delafossite silver gallium oxide [R-3m], +2% uniaxial strain along [11-20], other dimensions held by hybrid DFT (HSE06) => calculated minimum direct band gap 3.365 eV, energy difference ΔE with respect to the unstrained lattice 3.581 meV/atom, stress along the uniaxial loading direction (positive for tension) 4.634 GPa; vs lab value: unstrained AgGaO2 (Pna21): band gap 2.2 eV (powder)